According to HSE06, InNbO4 (space group I-4m2) has a calculated minimum direct band gap of 3.873 eV.
At the HISS level, Mo2AlSb3 (space group P-4m2) (on the lattice of Nb2AlSb3) shows a D(E) averaged from about 0.2 eV below to about 0.2 eV above E<sub>F</sub> of 0.620 states/eV per atom.
According to r2SCAN, Hf3TaC4 (space group I4/mmm) has a cell length a of 4.591 angstrom, a lattice constant c of 9.169 angstrom, a mass density of 13.14 g cm⁻³ and an average nearest-neighbor distance of 2.279 angstrom.
According to HSE06, Cs<sub>2</sub>TeBr<sub>4</sub>I<sub>2</sub> (space group I4/mmm, tetragonal) has a calculated minimum direct band gap of 2.661 eV and a directionally averaged hole effective mass (harmonic mean) of 1.136 m0.
According to r²SCAN+rVV10, ScPt2Ni (space group Cmmm) has an atomic volume of 14.6 Å3/atom.
At the rVV10 level, SiBr4 (space group I-42m) shows a lowest zone-center optical phonon frequency (negative if imaginary) of 42.97 1/cm.
According to PBEsol, alpha-tin monosulfide ((100)-plane biaxial strain: +2%) (remark: doubtful: it relaxed to a cell whose proportions differ from the given one's by over 8%) has a lowest zone-center optical phonon frequency (negative if imaginary) of 41.27 1/cm, a mean phonon thermal conductivity κ<sub>ph</sub> at a temperature of 300 K of 1.810 W m⁻¹ K⁻¹ and a κ<sub>l</sub>,avg (300 K, no isotope scattering) of 1.838 W m⁻¹ K⁻¹. Measurements on unstrained SnS (Pnma) find a thermal conductivity of 1.23 W/(m K) (polycrystal, 295 K, less the electrons' part, laser flash).
According to HSE06+D3(BJ), TiTeSe<sub>4</sub> (space group C2/m, monoclinic) has a calculated minimum direct band gap of 0.280 eV.
At the PBEsol+D3 level, BeCdHgSe<sub>3</sub> (space group Cm, monoclinic) shows a directionally averaged hole effective mass (harmonic mean) of 0.144 m0.
According to PBEsol, Ta<sub>4</sub>GaZnC<sub>2</sub> (space group P-6m2, hexagonal) (remark: without LO-TO splitting) has a highest Γ-point phonon frequency of 698 1/cm.
At the PBEsol level, RbTlSiSe<sub>3</sub> (space group P1, triclinic) shows an atomic volume of 30.5 Å3/atom.
According to SevenNet-0 (machine-learned potential), Ba2ZrTaO6 (space group Fm-3m) has an atomic volume of 14.8 Å3/atom.